Computed values

Calculations on GaInCdSiO6 in R3, rhombohedral with MACE-MPA-0 (machine-learned potential) yield a compression modulus of 170 GPa.
With GGA-PBEsol, we obtain for SbNbO4 in I41/a a ΔE_f of -2.06 eV per atom.
Calculations on L12 Ir3Ti with DFT-LDA yield an atomic volume of 13.9 Å³/atom. When it is measured, the volume is 14.36 Å³/atom (diffraction).
With HISS, we obtain for Ti2Te in P6_3/mmc, hexagonal a density of states within about 0.2 eV of the Fermi energy of 0.499 states/eV per atom.
With MACE-MPA-0 (machine-learned potential), we obtain for Sc2Ba2O5 in C2/m, monoclinic a compression modulus of 75 GPa.
With r²SCAN, we obtain for HfMoSi2C4 in P3m1 (+2% biaxial strain in the (0001) plane) an atomic volume of 12.7 Å³/atom.
With GGA-PBEsol, we obtain for body-centered tetragonal In (remark: doubtful: the k-mesh, or the interpolation on it, may be too coarse) a lattice parameter along the a axis of 3.188 Å and a unit-cell parameter c of 5.027 Å. As measured, it has a = 3.25, c = 4.95 Å (tetragonal).
Calculations on GaIn3Sb2As2 in P3m1, trigonal with mBEEF yield an atomic volume of 30.4 Å³/atom.